Calculated properties

Task: estimate the r2SCAN result for the (10-10) surface of RuNi in R-3m (5.2 Å film).
Answer: work function Φ 4.73 eV

Q: What does PBEsol give for the (110) surface of B2 RuAl in Pm-3m (8.4 Å film)?
A: The work function Φ is 4.79 eV.

Task: estimate the r2SCAN+rVV10 result for a (001) slab of CrO2 (approximately 7 Å thick, with S on the outermost O sites).
Answer: work function Φ 5.78 eV

Q: What does LDA give for the (010) surface of CsK4 in C2/m (7.4 Å film)?
A: The work function Φ is 2.43 eV.

Task: estimate the PBEsol result for the CoPtGeSi(001) surface in P2_1 (film thickness 11.0 Å).
Answer: work function Φ 5.18 eV

Q: What does MS2 give for the Cu2SnBi(11-20) surface in P-6m2 (film thickness 4.2 Å)?
A: The work function Φ is 4.53 eV.

Q: What does PBEsol give for a bromine-on-selenium substitution (BrSe) in a sheet of TiSSe (25% Br doping) (remark: doubtful)?
A: The work function Φ is 4.99 eV.

Task: estimate the PBEsol result for the FeB-type ZrSi(100) surface (film thickness 3.5 Å).
Answer: work function Φ 2.64 eV

Q: What does PBEsol give for the Mg2LaNi(001) surface in Cmcm (film thickness 8.2 Å)?
A: The work function Φ is 3.25 eV.

Q: What does PBE give for a bromine-on-sulfur substitution (BrS) (site 3 of 4) in a sheet of Hf3S4Se2 (1/12 substitution)?
A: The work function Φ is 4.94 eV.

Task: estimate the PBE result for a nanosheet of Fe3NiS4 (remark: doubtful).
Answer: work function Φ 4.54 eV

Q: What does rSCAN give for neutral antisite aluminum on the selenium sublattice (AlSe) in a sheet of ordered AlSe0.5S0.5 (36-atom host supercell)?
A: The work function Φ is 4.73 eV.

Task: estimate the PBEsol result for the CoCu(001) surface in Pmmn (film thickness 10.0 Å).
Answer: work function Φ 4.39 eV

Q: What does optB86b-vdW give for the (010) surface of PtGe2 in Pnnm (9.3 Å film)?
A: The work function Φ is 4.83 eV.

Q: What does PBE give for the CuAl2-type AgIn2(101) surface (film thickness 6.6 Å)?
A: The work function Φ is 3.97 eV.

Q: What does revPBE give for the trigonal Te(10-11) surface (film thickness 14.8 Å)?
A: The work function Φ is 4.45 eV.
When Te (P3121) is measured, the work function is 4.73 eV (thermal work function).

Task: estimate the PBE+D3(BJ) result for a sheet of HfSTe in P3m1 (2 layers) (remark: doubtful).
Answer: work function Φ 4.80 eV

Task: estimate the r2SCAN+rVV10 result for the (100) surface of tetragonal BaFe2As2 in I4/mmm (7.8 Å film) (remark: doubtful).
Answer: work function Φ 3.14 eV
In the lab, BaFe2As2 (122-type iron arsenide, I4/mmm) shows a work function of 1.8 eV ((001) face, photoemission spectroscopy).

Q: What does LDA give for the ordered Zr0.5Ti0.5Si(010) surface in Pmc2_1 (film thickness 5.2 Å)?
A: The work function Φ is 4.15 eV.

Q: What does PBEsol give for the ordered TiGe0.5Si1.5(100) surface in C2 (film thickness 8.4 Å)?
A: The work function Φ is 4.27 eV.

Q: What does LDA give for the Na2MnN2(11-20) surface in P-3m1 (film thickness 8.9 Å)?
A: The work function Φ is 1.57 eV.

Task: estimate the PBEsol result for the Nb2W3Mo2(100) surface in C2/m (film thickness 9.9 Å).
Answer: work function Φ 3.94 eV

Task: estimate the PBE result for a neutral Bi vacancy in a sheet of Bi2Te3 (35-atom cell) (remark: doubtful).
Answer: work function Φ 5.25 eV

Task: estimate the PBEsol result for the Co3Pd(100) surface in Imm2 (film thickness 5.1 Å).
Answer: work function Φ 4.54 eV